Calculated properties

[r2SCAN+D4] hexagonal Re2C (P6_3/mmc): effective isotropic shear modulus μ = 286 GPa, orientation-averaged Young's modulus = 703 GPa, isotropic transverse contraction ratio = 0.228, elastic constant C11 = 779 GPa, elastic constant C12 = 239 GPa, elastic constant C13 = 215 GPa
[revPBE+D3] tetragonal TlInSe2 (I4/mcm): effective isotropic shear modulus μ = 16.7 GPa, orientation-averaged Young's modulus = 42.1 GPa, isotropic transverse contraction ratio = 0.264, elastic constant C11 = 47.7 GPa, elastic constant C12 = 16.8 GPa, elastic constant C13 = 16.6 GPa [experimental value: C11 42.11 GPa (single crystal, ultrasonic pulse-echo overlap), C12 12.59 GPa (single crystal, ultrasonic pulse-echo overlap), C13 8.93 GPa (single crystal, ultrasonic pulse-echo overlap)]
[OFR2] diamond-cubic Ge: effective isotropic shear modulus μ = 54.6 GPa, orientation-averaged Young's modulus = 127 GPa, isotropic transverse contraction ratio = 0.163, elastic constant C11 = 117 GPa, elastic constant C12 = 35.8 GPa, elastic constant C13 = 35.8 GPa [experimental value: shear modulus 56.6 GPa (diamond, isotropic polycrystal average), Young's modulus 138 GPa, Poisson's ratio 0.207 (isotropic average of measured elastic constants), C11 128.9 GPa (single crystal, 300 K), C12 49.4 GPa (298 K)]
[SCAN] ScAlO3 perovskite: effective isotropic shear modulus μ = 136 GPa, orientation-averaged Young's modulus = 342 GPa, isotropic transverse contraction ratio = 0.258, elastic constant C11 = 474 GPa, elastic constant C12 = 159 GPa, elastic constant C13 = 142 GPa [experimental value: shear modulus 140 GPa (perovskite, isotropic aggregate)]
[optB86b-vdW] chalcopyrite CuAlS2: effective isotropic shear modulus μ = 34.5 GPa, orientation-averaged Young's modulus = 91.1 GPa, isotropic transverse contraction ratio = 0.321, elastic constant C11 = 112 GPa, elastic constant C12 = 68.6 GPa, elastic constant C13 = 71.9 GPa
[HSEsol] rock-salt PbSe (Fm-3m): effective isotropic shear modulus μ = 32.3 GPa, orientation-averaged Young's modulus = 81.3 GPa, isotropic transverse contraction ratio = 0.259, elastic constant C11 = 143 GPa, elastic constant C12 = 12.7 GPa, elastic constant C13 = 12.7 GPa [experimental value: shear modulus 25.3 GPa (300 K, ultrasonic pulse-echo), Young's modulus 64.8 GPa, Poisson's ratio 0.27 (polycrystal), C11 124 GPa (cubic), C12 19.8 GPa (rock salt, 195.8 K)]
[OFR2] half-Heusler HfCoSb (F-43m): effective isotropic shear modulus μ = 90.0 GPa, orientation-averaged Young's modulus = 227 GPa, isotropic transverse contraction ratio = 0.260, elastic constant C11 = 302 GPa, elastic constant C12 = 84.6 GPa, elastic constant C13 = 84.6 GPa [experimental value: Young's modulus 192 GPa (half-Heusler, polycrystal, PEM)]
[revTPSS] Ta4AlC3 MAX phase: effective isotropic shear modulus μ = 161 GPa, orientation-averaged Young's modulus = 398 GPa, isotropic transverse contraction ratio = 0.234, elastic constant C11 = 465 GPa, elastic constant C12 = 156 GPa, elastic constant C13 = 154 GPa [experimental value: shear modulus 132 GPa (β, 413 MAX phase), Young's modulus 324 GPa, Poisson's ratio 0.23 (β)]
[PBE+D3] B1 TaC: effective isotropic shear modulus μ = 232 GPa, orientation-averaged Young's modulus = 568 GPa, isotropic transverse contraction ratio = 0.223, elastic constant C11 = 780 GPa, elastic constant C12 = 122 GPa, elastic constant C13 = 122 GPa [experimental value: shear modulus 221 GPa, Young's modulus 537 GPa (room-temperature experiment of Brown et al. 1966), Poisson's ratio 0.24 (298 K), C11 595 GPa (B1, single crystal, ultrasonics), C12 150 GPa (B1, single crystal, neutron data)]
[AM05] rock-salt SrTe (Fm-3m): effective isotropic shear modulus μ = 21.1 GPa, orientation-averaged Young's modulus = 52.2 GPa, isotropic transverse contraction ratio = 0.241, elastic constant C11 = 79.7 GPa, elastic constant C12 = 10.5 GPa, elastic constant C13 = 10.5 GPa
[PBE] hedenbergite (CaFeSi2O6): effective isotropic shear modulus μ = 53.1 GPa, orientation-averaged Young's modulus = 137 GPa, isotropic transverse contraction ratio = 0.287, elastic constant C11 = 207 GPa, elastic constant C12 = 81.1 GPa, elastic constant C13 = 60.2 GPa [experimental value: shear modulus 61 GPa (hedenbergite, single crystal, 298 K, isotropic aggregate value)]
[r2SCAN+D3] post-perovskite CaPtO3: effective isotropic shear modulus μ = 82.9 GPa, orientation-averaged Young's modulus = 215 GPa, isotropic transverse contraction ratio = 0.296, elastic constant C11 = 382 GPa, elastic constant C12 = 107 GPa, elastic constant C13 = 73.6 GPa
[BLYP] cubic diamond (C): effective isotropic shear modulus μ = 502 GPa, orientation-averaged Young's modulus = 1067 GPa, isotropic transverse contraction ratio = 0.0635, elastic constant C11 = 1024 GPa, elastic constant C12 = 98.9 GPa, elastic constant C13 = 98.9 GPa [experimental value: shear modulus 535 GPa (diamond, isotropic average), Young's modulus 1000 GPa (diamond, type IIa), Poisson's ratio 0.07 (diamond, 298 K), C11 1079 GPa (single crystal, 300 K), C12 125 GPa (cubic, single crystal)]
[HSEsol] hexagonal WB4 (P6_3/mmc): effective isotropic shear modulus μ = 244 GPa, orientation-averaged Young's modulus = 586 GPa, isotropic transverse contraction ratio = 0.198, elastic constant C11 = 612 GPa, elastic constant C12 = 134 GPa, elastic constant C13 = 105 GPa
[BEEF-vdW] fluorite-type SrCl2 (Fm-3m): effective isotropic shear modulus μ = 12.2 GPa, orientation-averaged Young's modulus = 32.5 GPa, isotropic transverse contraction ratio = 0.327, elastic constant C11 = 64.4 GPa, elastic constant C12 = 14.9 GPa, elastic constant C13 = 14.9 GPa [experimental value: shear modulus 16.1 GPa (fluorite), Poisson's ratio 0.328 (fluorite, 300 K, Hill average from single-crystal constants, resonance), C11 70.2 GPa, C12 16.4 GPa]
[r2SCANh] Bi2Ge3O9 (P63/m): effective isotropic shear modulus μ = 35.7 GPa, orientation-averaged Young's modulus = 86.4 GPa, isotropic transverse contraction ratio = 0.209, elastic constant C11 = 111 GPa, elastic constant C12 = 14.7 GPa, elastic constant C13 = 29.7 GPa
[vdW-DF-cx] α-MoSi2: effective isotropic shear modulus μ = 186 GPa, orientation-averaged Young's modulus = 433 GPa, isotropic transverse contraction ratio = 0.163, elastic constant C11 = 406 GPa, elastic constant C12 = 119 GPa, elastic constant C13 = 92.3 GPa [experimental value: shear modulus 162.9 GPa (tetragonal, 298 K, sample density 5.966 g/cm3, about 95% dense), Young's modulus 400 GPa (298 K), Poisson's ratio 0.165 (tetragonal), C11 417 GPa, C12 115 GPa (C11b, single crystal, 0 K values), C13 83.8 GPa]
[r2SCAN0] hexagonal LuMnO3 (P6_3cm): effective isotropic shear modulus μ = 88.1 GPa, orientation-averaged Young's modulus = 229 GPa, isotropic transverse contraction ratio = 0.297, elastic constant C11 = 259 GPa, elastic constant C12 = 132 GPa, elastic constant C13 = 139 GPa
[AM05] tetragonal HoVO4 (I4_1/amd): effective isotropic shear modulus μ = 53.2 GPa, orientation-averaged Young's modulus = 141 GPa, isotropic transverse contraction ratio = 0.329, elastic constant C11 = 249 GPa, elastic constant C12 = 49.8 GPa, elastic constant C13 = 86.7 GPa [experimental value: C11 246.4 GPa]
[PBE] rock-salt RbF: effective isotropic shear modulus μ = 13.1 GPa, orientation-averaged Young's modulus = 33.5 GPa, isotropic transverse contraction ratio = 0.274, elastic constant C11 = 48.6 GPa, elastic constant C12 = 12.6 GPa, elastic constant C13 = 12.6 GPa [experimental value: shear modulus 12.7 GPa, Young's modulus 33.35 GPa (NaCl structure, polycrystal, 298 K, Voigt-Reuss-Hill average of single-crystal constants, from single-crystal elastic constants), Poisson's ratio 0.299 (rock salt, 295 K, Hill average of single-crystal constants, ultrasonic pulse), C11 57 GPa (rock salt, single crystal), C12 12.5 GPa (rock salt, single crystal)]
[r2SCAN+rVV10] rhombohedral Na3Li(SO4)2·6H2O (R3c): effective isotropic shear modulus μ = 16.7 GPa, orientation-averaged Young's modulus = 43.5 GPa, isotropic transverse contraction ratio = 0.303, elastic constant C11 = 60.6 GPa, elastic constant C12 = 25.4 GPa, elastic constant C13 = 24.0 GPa
[r2SCANh] orthorhombic CoFe2O4 (Imma): effective isotropic shear modulus μ = 73.5 GPa, orientation-averaged Young's modulus = 197 GPa, isotropic transverse contraction ratio = 0.337 [experimental value: CoFe2O4 (Fd-3m): Poisson's ratio 0.307 (polycrystal, 95% dense, ultrasonic longitudinal and transverse speeds)]
[vdW-DF-cx] GdAlO3 perovskite: effective isotropic shear modulus μ = 116 GPa, orientation-averaged Young's modulus = 291 GPa, isotropic transverse contraction ratio = 0.252, elastic constant C11 = 292 GPa, elastic constant C12 = 120 GPa, elastic constant C13 = 123 GPa [experimental value: shear modulus 120 GPa (perovskite, isotropic aggregate)]
[r2SCAN0] scheelite-type BaWO4 (I41/a): effective isotropic shear modulus μ = 27.6 GPa, orientation-averaged Young's modulus = 72.6 GPa, isotropic transverse contraction ratio = 0.315, elastic constant C11 = 103 GPa, elastic constant C12 = 59.3 GPa, elastic constant C13 = 45.0 GPa